DFT results

Sc2Ir3AuZn2 in P4/mmm | PBEsol | formation energy from the elements: -0.62 eV atom⁻¹
GdNiGeH2 in P6_3/mmc | r2SCAN | formation energy from the elements: -0.65 eV atom⁻¹
MoCu2Ga4 intermetallic in I4/mmm | r2SCAN | formation energy from the elements: -0.14 eV atom⁻¹
thallium perrhenate (TlReO4) in Cmc2_1 | r2SCAN | formation energy from the elements: -1.64 eV atom⁻¹
Sc2BeZn3 intermetallic in R-3m | r2SCAN | formation energy from the elements: -0.30 eV atom⁻¹
tantalum nickel hydride Ta4Ni2H3 in P-4m2 | r2SCAN | formation energy from the elements: -0.17 eV atom⁻¹
CaPd2Zn3 intermetallic in P6/mmm | PBEsol | formation energy from the elements: -0.57 eV atom⁻¹
zinc selenocyanate (Zn(SeCN)2) in I-4 | r2SCAN | formation energy from the elements: 0.11 eV atom⁻¹
sodium lithium telluride NaLiTe in Pnma | r2SCAN+rVV10 | formation energy from the elements: -1.17 eV atom⁻¹
Ta3O7F in Amm2 | r2SCAN+rVV10 | formation energy from the elements: -3.10 eV atom⁻¹
3R-gallium selenide | r2SCAN+rVV10 | formation energy from the elements: -0.68 eV atom⁻¹; vs experimental value: GaSe (phase not stated): formation enthalpy = -35 kcal/mol, or -0.759 eV/atom (298 K, combustion calorimetry)
scandium indium selenide ScInSe2 in R-3m | r2SCAN+rVV10 | formation energy from the elements: -1.36 eV atom⁻¹
Zn2Sb3Br in C2/c | HSE06 | formation energy from the elements: -0.32 eV atom⁻¹
SrGeS2 in P2_1/c | r2SCANh | formation energy from the elements: -1.40 eV atom⁻¹
lanthanum palladium hydride LaPdH4 in P-6 | r2SCAN+rVV10 | formation energy from the elements: -0.40 eV atom⁻¹
MoRe intermetallic in Pm-3m | r2SCAN | formation energy from the elements: 0.07 eV atom⁻¹
PbBiO2I in I4mm | r2SCAN | formation energy from the elements: -1.21 eV atom⁻¹
Hf2GaSbPo2 in P-4m2 | r2SCAN+rVV10 | formation energy from the elements: -0.53 eV atom⁻¹
beryllium arsenide BeAs in Cmcm | r2SCAN | formation energy from the elements: -0.19 eV atom⁻¹
Ba3SbI3 in Pmmm | r2SCAN+rVV10 | formation energy from the elements: -1.83 eV atom⁻¹
beta-bismuth monoiodide | rev-vdW-DF2 | formation energy from the elements: -0.28 eV atom⁻¹; vs experimental value: formation enthalpy = -13.33 kcal/mol (298 K)
cesium tantalum selenide CsTaSe3 in Cmc2_1 | r2SCAN+rVV10 | formation energy from the elements: -1.18 eV atom⁻¹
NaZrNSe in Pmmn | r2SCAN+rVV10 | formation energy from the elements: -1.70 eV atom⁻¹
sodium tin telluride NaSnTe in P-3m1 | vdW-DF3-opt2 | formation energy from the elements: -0.42 eV atom⁻¹
ordered K0.5Na0.5SbS2 in P1 | r2SCAN | formation energy from the elements: -0.81 eV atom⁻¹
CsBrCl4 in P6_3/mmc | r2SCAN | formation energy from the elements: -0.86 eV atom⁻¹
ordered CsSnBr0.5Cl2.5 in Pmc2_1 | r2SCAN+rVV10 | formation energy from the elements: -1.65 eV atom⁻¹
hafnium indium carbide Hf2In5C in R-3m | r2SCAN+rVV10 | formation energy from the elements: -0.38 eV atom⁻¹
barium molybdate (BaMoO4) in P-6 | r2SCAN | formation energy from the elements: -2.60 eV atom⁻¹; vs experimental value: BaMoO4 (I41/a): formation enthalpy = -372.4 kcal/mol (298 K)
CaGa2 intermetallic in Imma | r2SCAN | formation energy from the elements: -0.58 eV atom⁻¹; vs experimental value: CaGa2 (P63/mmc): formation enthalpy = -116 kJ/mol (give or take 0.05, at 298 K, by liquid-gallium solution calorimetry)
La2TeI2 in R-3m | vdW-DF3-opt2 | formation energy from the elements: -1.52 eV atom⁻¹
thallium oxychloride (TlOCl) in Pmmn | r2SCAN+rVV10 | formation energy from the elements: -0.89 eV atom⁻¹